Y3Sc2Al3O12 garnet by vdW-DF-cx → mean atomic volume 11.7 Å³ per atom; vs experimental value: volume = 11.55 Å³/atom (diffraction)
orthorhombic Ag8GeS6 by r2SCAN-L → mean atomic volume 20.5 Å³ per atom; vs experimental value: volume = 19.99 Å³/atom (diffraction)
spinel V2FeO4 by PBE+U → mean atomic volume 11.2 Å³ per atom; vs experimental value: volume = 10.79 Å³/atom (diffraction)
β-Pt3Nb by rev-vdW-DF2 → mean atomic volume 15.7 Å³ per atom; vs experimental value: volume = 15.35 Å³/atom (diffraction)